Computed values

Formula  Symmetry  Case  measured  Method  Remark  Result
In4P3Sb  P1  Sn substituting for In (site 1 of 8), 1 in 16  -  PBEsol  -  calculated energy separation between the highest filled and lowest empty states 0.000 eV
Au$_4$LaBa (100) surface  I-4m2, no. 119  t$_{film}$ = 6.3 Å  -  HISS  -  calculated VBM–CBM gap 0.00 eV
In$_6$Cu$_2$CoNi$_6$  R-3, no. 148  -  -  r²SCAN  -  mean atomic volume 15.8 A^3/atom
SnWNbS$_6$  -  point defect P$_\text{S}$ (next to 2 Nb and 1 W) in a sheet, site fraction 1/30  -  r²SCAN  -  mean density of states in a window of roughly ±0.4 eV centred on E$_F$ 0.274 states/eV per atom
Ca$_6$S$_5$  C2/m, no. 12  point defect Sb$_\text{S}$ (site 3 of 3), site fraction 1/15  -  HSE06  -  calculated energy separation between the highest filled and lowest empty states 0.558 eV; net magnetic moment of the simulation cell (spin only) 1 μB; maximum local spin moment 0.020 μB
Pd$_2$TiO$_6$  P-31m, no. 162  -  -  PBEsol  -  mean atomic volume 10.2 A^3/atom
L12 Pt$_3$Ti  Pm-3m, no. 221  point defect Ru$_\text{Ti}$, site fraction 1/8  -  HSE06  doubtful  mean density of states in a window of roughly ±0.4 eV centred on E$_F$ 0.275 states/eV per atom
W$_2$Nb$_2$SeTe$_7$  P3m1, no. 156  point defect Bi$_\text{Te}$ (site 6 of 7), site fraction 1/21  -  HSE12s  -  mean density of states in a window of roughly ±0.4 eV centred on E$_F$ 0.387 states/eV per atom
Al$_8$Mo$_2$Ti  Cm, no. 8  neutral point defect V$_\text{Mo}$ (next to 11 Al and 1 Ti), 33-atom supercell  -  TPSS  -  mean density of states in a window of roughly ±0.4 eV centred on E$_F$ 0.431 states/eV per atom
RbCuCl3  I4/mmm  neutral Cl-on-Cu antisite (4-fold site), 30-atom cell  -  optPBE-vdW  -  net magnetic moment of the simulation cell (spin only) 0.000 μB; maximum local spin moment 0.049 μB
Pt$_2$Co$_3$Rh  P-3m1, no. 164  -  -  SOGGA  -  calculated VBM–CBM gap 0.00 eV
Al$_4$Ni$_2$Co (0001) surface  R-3m, no. 166  t$_{film}$ = 12.9 Å  -  r²SCAN  -  mean density of states in a window of roughly ±0.2 eV centred on E$_F$ 0.163 states/eV per atom
Tl$_4$SSe (010) surface  C2/m, no. 12  t$_{film}$ = 4.4 Å  -  HSE06  doubtful: it includes the strain energy of another functional's geometry  surface formation energy 0.18 J/m²
ZrS$_3$  P2$_1$/m, no. 11  point defect Zn$_\text{Zr}$, site fraction 1/8  undoped ZrS3 (ZrSe3 type, P21/m): optical gap 2.2 eV (optical absorption)  DD-RSH-CAM  -  calculated largest E$_g$ near the Fermi energy 1.406 eV; calculated energy separation between the highest filled and lowest empty states 1.406 eV
Mo$_2$WSe$_4$Te$_2$  -  isolated sheet  -  optB86b-vdW  doubtful  ionization potential (IP) 5.58 eV
hcp Hf  -  -  volume 22.38 Å³/atom (diffraction)  PET-OMat-S (machine-learned potential)  -  mean atomic volume 22.4 A^3/atom
ZnNi$_2$Mn  Fm-3m, no. 225  -  -  HSE06  -  mean density of states in a window of roughly ±0.2 eV centred on E$_F$ 0.184 states/eV per atom; spin polarization near the Fermi level 28.55 %; maximum local spin moment 3.987 μB
InAg$_3$Au  R3m, no. 160  point defect Zn$_\text{In}$, site fraction 1/7  -  r²SCAN+rVV10  doubtful  energy of substitution -0.28 eV
InAg$_2$  P-6m2, no. 187  neutral point defect V$_\text{In}$ (site 3 of 3), Ag-rich environment, 48 atoms per supercell  -  r²SCAN  -  defect formation enthalpy ΔH$_f$ 0.42 eV
ScZrIn  I4mm  (100) surface, 6.6 Å film  -  r²SCAN+D3(BJ)  -  electron work function 3.40 eV
Ba3Ni2O6  I4/mmm  (101) surface, 3.8 Å film  -  BEEF-vdW  -  electron work function 4.06 eV
AlGa$_2$NAs$_2$ (010) surface  Cm, no. 8  t$_{film}$ = 5.6 Å  -  HSE06  doubtful: it includes the strain energy of another functional's geometry  surface formation energy 0.72 J/m²
Ga$_3$InP$_2$As$_2$  Cm, no. 8  -  -  evGW0@r²SCAN  -  calculated VBM–CBM gap 1.62 eV
MoVSb$_4$  Cm, no. 8  point defect As$_\text{Sb}$ (next to 2 Mo, 3 Sb and 1 V), site fraction 1/24  -  LDA  doubtful: it includes the strain energy of another functional's geometry  energy of substitution -0.44 eV